{"compound": "Ba2ScO3I", "space_group": "P4/nmm", "method": "r²SCAN+rVV10", "formation energy from the elements [eV/atom]": -3.15}
{"compound": "CsMnWBr₆", "space_group": "Pmma", "method": "r²SCAN+U+rVV10", "ρ [g/cm^3]": 4.51, "E_compound − E_competing phases [meV atom⁻¹]": 52}
{"compound": "La₂Ni₂I", "space_group": "P-6m2", "method": "r²SCAN", "ρ [g/cm^3]": 6.64, "E_compound − E_competing phases [meV atom⁻¹]": -61, "crystal binding energy relative to isolated atoms [eV/atom]": 4.46, "D(EF) [per eV per atom]": 0.89}
{"compound": "CuSe2O5", "space_group": "C2/c", "experimental value": "ordered moment 0.52 μB (monoclinic, single crystal, for Cu, 6 K, single-crystal neutron diffraction)", "method": "r²SCAN", "max. atomic moment [Bohr magnetons]": 0.66, "saturation magnetisation μ_0M_s [T]": 0.00, "energy by which FM order is favored over the best competing order [meV per magnetic atom]": -41}
{"compound": "GdPt₂Cu₃", "space_group": "R3m", "method": "r²SCAN+rVV10", "calculated E_gap [eV]": 0.00}
{"compound": "Ba2InTaO6", "space_group": "P4/mmm", "method": "r²SCAN+rVV10", "net magnetic moment μ [Bohr magnetons per atom]": 0.00}
{"compound": "K₃Be₂ZnAs₃", "space_group": "P-62m", "method": "r²SCAN+rVV10", "ρ [g/cm^3]": 3.34, "E_compound − E_competing phases [meV atom⁻¹]": 16, "crystal binding energy relative to isolated atoms [eV/atom]": 2.93}
{"compound": "Na2Co3Al2O9", "space_group": "C2/m", "method": "r²SCAN+U", "volume per atom [Å3/atom]": 11.1}
{"compound": "CaYNi₄Si₄", "space_group": "P4/mmm", "method": "r²SCAN", "compression modulus [GPa]": 129}
{"compound": "β-W", "system": "non-spin-polarized", "method": "GGA-PBE", "formation energy from the elements [eV/atom]": 0.09}
{"compound": "hexagonal ReB₂", "method": "r²SCAN", "net magnetic moment μ [Bohr magnetons per atom]": 0.00}
{"compound": "Pt₃Te₂Se₄", "space_group": "C2/m", "method": "r²SCAN", "volume per atom [Å3/atom]": 25.2}
{"compound": "NaCd₂Sb₅O₁₄", "space_group": "C2", "method": "r²SCAN", "ρ [g/cm^3]": 6.47, "crystal binding energy relative to isolated atoms [eV/atom]": 4.08}
{"compound": "BaSr2Zn3Si3", "space_group": "P-6m2", "method": "r²SCAN", "net magnetic moment μ [Bohr magnetons per atom]": 0.00}
{"compound": "CsCu₃Se₂", "space_group": "P-3m1", "system": "compare: mixture", "method": "PBEsol against the same mixture", "formation energy with respect to competing phases (PBEsol) [meV atom⁻¹]": 75}
{"compound": "CoBeSi", "space_group": "Cmcm", "method": "r²SCAN", "net magnetic moment μ [Bohr magnetons per atom]": 0.06}
{"compound": "GdAg₄Ge₂", "space_group": "Cmmm", "method": "r²SCAN", "formation energy from the elements [eV/atom]": -0.25}
{"compound": "RbTlO₂", "space_group": "R-3m", "method": "HSE", "calculated E_gap [eV]": 2.04}
{"compound": "Ba2PdO2Cl2", "space_group": "I4/mmm", "method": "r²SCAN+rVV10", "compression modulus [GPa]": 69}
{"compound": "BaGaH5", "space_group": "Pmn21", "method": "r²SCAN", "ρ [g/cm^3]": 3.59, "E_compound − E_competing phases [meV atom⁻¹]": -4, "crystal binding energy relative to isolated atoms [eV/atom]": 2.70}
{"compound": "NbIrSi", "space_group": "F-43m", "experimental value": "NbIrSi (Pnma): volume 14.76 Å³/atom (diffraction)", "method": "GGA-PBE", "volume per atom [Å3/atom]": 17.5}
{"compound": "SrPt₂Al₂", "space_group": "P4/nmm", "method": "r²SCAN", "net magnetic moment μ [Bohr magnetons per atom]": 0.00}
{"compound": "Co3Zn", "space_group": "Pm-3m", "method": "r²SCAN", "volume per atom [Å3/atom]": 11.4}
{"compound": "Ba₂CuSb₂", "space_group": "Ibam", "method": "the learned potential PET-MAD, at its own relaxed structure and not DFT's", "MLIP-relaxed volume [Å3/atom]": 34.72, "ML-potential formation energy at its own relaxed geometry [eV/atom]": -0.950, "ML-potential energy above competing phases at the potential's own optimised structure [meV atom⁻¹]": 61}